Simulation summary

| Crystal | Space group | Theory | Result | experiment |
|---|---|---|---|---|
| WMoSe2S2 | P3m1 | hybrid DFT (HSE06) | computed E<sub>gap</sub> 1.37 eV | WMoSe2S2 (alloy, P63/mmc): optical gap = 1.74 eV (nanostructure, UV-Vis absorbance) |
| orthorhombic Ba<sub>3</sub>PO<sub>2</sub>N<sub>2</sub>H | Pnma | DFT (r2SCAN) | formation energy -1.83 eV atom⁻¹ | - |
| (001)-oriented orthorhombic Mn<sub>3</sub>Co<sub>4</sub>Ge<sub>6</sub> surface | Cmm2 | RPBE | DFT-RPBE CO adsorption energy -1.05 eV; DFT-RPBE COOH adsorption energy -0.17 eV; E<sub>ads</sub>(CO) − E<sub>ads</sub>(COOH) (RPBE) -0.88 eV | - |
| monoclinic BaAl<sub>2</sub>As<sub>2</sub> | P2<sub>1</sub>/c | DFT (r2SCAN) | total magnetic moment per atom 0.00 Bohr magnetons per atom | - |
| cubic Dy<sub>5</sub>Lu<sub>3</sub>Ir<sub>2</sub>Al<sub>2</sub> | F-43m | DFT (r2SCAN) | modulus of elasticity in shear 34 GPa; Young's modulus of elasticity 88 GPa | - |
| triclinic Tl<sub>2</sub>SbF<sub>7</sub> | P-1 | DFT (r2SCAN) | total magnetic moment per atom 0.00 Bohr magnetons per atom | - |
| Ta3VC4 | Pm-3m | DFT (r2SCAN) | ρ<sub>calc</sub> 12.38 g cm⁻³; formation energy with respect to competing phases 18 meV atom⁻¹; cohesive energy 7.99 eV atom⁻¹; density of states at the Fermi level 0.32 per eV per atom | - |
| monoclinic Ba<sub>2</sub>WP<sub>3</sub> | C2/m | DFT (r2SCAN) | ρ<sub>calc</sub> 5.68 g cm⁻³; formation energy with respect to competing phases 60 meV atom⁻¹; cohesive energy 4.63 eV atom⁻¹ | - |
| monoclinic TlW<sub>2</sub>SbSe<sub>6</sub> | Pc | HSE06+D3 | computed direct band gap 1.24 eV; computed band gap with SOC 0.94 eV; ρ<sub>calc</sub> 8.47 g cm⁻³; formation energy with respect to competing phases 68 meV atom⁻¹ | - |
| monoclinic Cs<sub>12</sub>Ag<sub>5</sub>BiAuTa<sub>5</sub>Te<sub>20</sub>Se<sub>4</sub> | C2 | DFT (r2SCAN) | formation energy -0.81 eV atom⁻¹ | - |
| (111)-oriented orthorhombic Nb<sub>2</sub>B<sub>3</sub> surface | Cmcm | DFT (r2SCAN) | surface energy 2.69 J m⁻² | - |
| Sc2NiAs | Amm2 | DFT (r2SCAN) | modulus of elasticity in shear 66 GPa; Young's modulus of elasticity 164 GPa | - |